Computed values

Calculations on SnMgSTe [R3m] with r²SCAN+rVV10 yield a length of lattice vector a of 4.099 angstrom, a cell parameter along the c axis of 20.99 angstrom, a mass density of 4.936 g/cc, an average nearest-neighbour interatomic distance of 2.798 angstrom, a d_min(Te–first shell) of 3.021 angstrom and a maximum distance from Te to its first-shell neighbors of 3.140 angstrom.

With r²SCAN, we obtain for Ag2CuSn [P3m1] (at 7.5 GPa) a near-Fermi-level density of states (DOS, window half-width ≈ 0.2 eV) of 0.316 states/eV per atom.

Calculations on TiVC2 [Fd-3m, #227] with GGA-PBEsol (remark: doubtful: it includes the strain energy of another functional's geometry) yield a ΔE vs. R-3m order of -0.063 meV atom⁻¹.

Calculations on BiAlPAs [P3m1, #156] with PET-OMAD-S (machine-learned potential) yield a cell volume per atom of 27 Å³/atom.

With rigid-ion Morse (force field), we obtain for TiSiO4 [C2, #5] a lowest zone-center optical phonon frequency (negative if imaginary) of 14.31 cm⁻¹.

As measured, Ga7Te10 (R32) has a volume of 31.10 Å³/atom (diffraction). Calculations on Ga7Te10 [R32] with r²SCAN yield a cell volume per atom of 33 Å³/atom.

Calculations on Ga6AlAs7 [R3m, #160] (+3% uniaxial strain along [1-100], other dimensions held) with GGA-PBEsol yield a strain-induced change in total energy of 7.852 meV atom⁻¹ and a σ (uniaxial, tension positive) of 3.752 GPa.

Calculations on NbMoS3Se [P3m1, #156] (at 6 GPa) with LDA (VWN) (remark: doubtful) yield a near-Fermi-level density of states (DOS, window half-width ≈ 0.4 eV) of 0.359 states/eV per atom.